Q: What does MS-PBEl give for Ni6AlTe2 (nickel aluminum telluride) in I4mm, tetragonal (uniaxial strain ε = +3% along [001])?
A: The calculated band-gap energy is 0.0 eV.

Task: estimate the r2SCAN result for Cu6GaSb in Pmm2 (+6.75% shear strain between [001] and [100]).
Answer: calculated band-gap energy 0.0 eV

Task: estimate the HSEsol result for TiVO4 (titanium vanadium oxide) in P212121, orthorhombic (remark: doubtful).
Answer: calculated band-gap energy 2.1 eV

Task: estimate the PBEsol+DMFT result for Ni4Pt4Cu in I4/mmm (+3% biaxial strain in the (110) plane, other dimensions held).
Answer: calculated band-gap energy 0.0 eV

Q: What does HSE06 give for BiO2 in C2/c?
A: The calculated band-gap energy is 2.5 eV.
When it is measured, the optical gap is 2.0 eV (at an unstated temperature).

Q: What does r²SCAN50 give for Hg5 Se5 Te1 Zn1 in P3, trigonal (biaxially strained by +1% in the (0001) plane)?
A: The calculated band-gap energy is 2.4 eV.

Task: estimate the HSE06 result for Sr2Cu2SnSe5 (strontium copper tin selenide) in C2/m, monoclinic.
Answer: calculated band-gap energy 0.0 eV

Q: What does HSE03 give for MnPtNi2 in P4/mmm?
A: The calculated band-gap energy is 0.0 eV.

Q: What does AM05 give for cubic calcium metasilicate perovskite in Pm-3m, cubic (biaxially strained by -2.25% in the (001) plane, cell otherwise fixed)?
A: The calculated band-gap energy is 4.4 eV.

Q: What does AM05 give for intermetallic TaMo2W3Al2 in C2, monoclinic?
A: The calculated band-gap energy is 0.0 eV.

Task: estimate the PBEsol result for ordered NbReS0.5Te3.5 in P3m1, trigonal.
Answer: calculated band-gap energy 0.0 eV

Q: What does HSE06+D3(BJ) give for TiS5 (titanium sulfide) in Cmcm, orthorhombic?
A: The calculated band-gap energy is 0.0 eV.

Task: estimate the HSE06+D3(BJ) result for Br1 I1 in P63/mmc, hexagonal.
Answer: calculated band-gap energy 0.0 eV

Task: estimate the r²SCAN+rVV10 result for FePd2PtNi4 in Pmmm.
Answer: calculated band-gap energy 0.0 eV

Task: estimate the TM result for ordered Sn0.5Ge0.5Se in C2/m, monoclinic (uniaxial strain ε = +1% along [0001]).
Answer: calculated band-gap energy 0.0 eV

Task: estimate the HSE06 result for tetragonal rutile stannic oxide (+1.5% shear deformation between [110] and [001]) (remark: doubtful: two programs disagree under PBEsol).
Answer: calculated band-gap energy 2.9 eV
In the lab, unstrained SnO2 (tetragonal, P42/mnm) shows a band gap of 3.6 eV.